Formula  Space group  Case  Method  Calculated electronic band gap [eV]  expt.
K2NiF4-type La$_2$NiO$_4$  -  -  PBEsol+U  1.91  band gap = 4.0 eV (K2NiF4 type)
trigonal ZrSeTe  P3m1  biaxial ε$_∥$ = +2.4%, (0001) plane  hybrid DFT (HSE06)  0.00  -
Cs$_2$NaScCl$_6$ double perovskite  -  -  DFT-PBEsol  3.97  -
Rh2Zn3Pt3  C222  -  hybrid DFT (HSE06)  0.00  -
tetragonal Mn$_4$Al$_4$Si$_3$Ge  I4mm  ferromagnetically ordered  DFT-PBEsol  0.00  -
rhombohedral Rb$_3$K$_2$LiAs$_2$  R$\bar{3}$m  -  DFT (r2SCAN)  1.03  -
TlSr2BiO5  Immm  -  DD-RSH-CAM  3.85  -
rhombohedral Sr$_4$RhAg$_3$  R$\bar{3}$m  using the Ca$_4$RhAg$_3$ cell parameters  DFT-PBEsol  0.00  -
YGaAl2N4  C2/m  -  hybrid DFT (HSE06)  3.05  -
cubic CmPd$_3$  Pm$\bar{3}$m  +3% axial strain in the [110] direction  hybrid DFT (HSE06)  0.00  -
pyrite-type SiO$_2$  -  -  hybrid DFT (HSE06)  6.65  SiO2 (amorphous, fused silica): band gap = 9.0 eV (298 K)
SrPbZrVO6  F-43m  on the lattice of SrCaZrVO6  DFT (LDA)  0.00  -
orthorhombic Hf$_3$NbCN$_3$  Amm2  -  hybrid DFT (HSE06)  0.00  -
tetragonal Ti$_3$NbFe$_2$  P4/mmm  -  HISS  0.00  -
C2H6N4Se2  P21/c  +1% biaxial strain in the (001) plane  DD-RSH-CAM  3.02  -
Y2Mo2O7  Fd-3m  +2% biaxial strain in the (001) plane, other dimensions held  DFT-PBEsol  0.00  -
monoclinic TiGeO$_4$  C2/m  -  hybrid DFT (HSE06)  4.40  -
Kr  P63/mmc  at 1.5 GPa  DD-RSH-CAM  11.95  Kr (Fm-3m) at ambient pressure: band gap = 11.59 eV
Al3Sb2Se  Immm  on the lattice of Sc3Sb2Se  DFT-PBEsol  0.00  -
α-B  R$\bar{3}$m  biaxial ε$_∥$ = +2.4%, (11$\bar{2}$0) plane  PBE0  2.62  unstrained B (β-B, R-3m): band gap = 1.5 eV
trigonal CsLiCdF$_6$  P$\bar{3}$1c  -  DFT-PBEsol  0.00  -
orthorhombic ZnCd$_3$SeTe$_3$  Amm2  -  hybrid DFT (HSE06)  1.47  -
hexagonal WMo$_2$Se$_6$  P$\bar{6}$m2  biaxial ε$_∥$ = +1.5%, (0001) plane  DFT (r2SCAN)  0.97  -
cubic RuCuP  F$\bar{4}$3m  using the RuPtP cell parameters  DFT (r2SCAN)  0.00  -